With GW (G₀W₀@r²SCAN), we obtain for Mg7Ge2Bi2 in P-4m2 (start: r²SCAN) a computed band-gap energy of 1.1 eV. With HSE06, we obtain for KNaCaSiS4 in Cc a computed band-gap energy of 4.2 eV. In the lab, MgAl2S4 (Pnma) shows a band gap of 4.14 eV (single crystal, 300 K, optical energy gap). Calculations on MgAl2S4 in R-3m with HSE06 yield a computed band-gap energy of 3.0 eV. Calculations on Sc2SnS5 in C2/m with HSE06 yield a computed band-gap energy of 2.0 eV.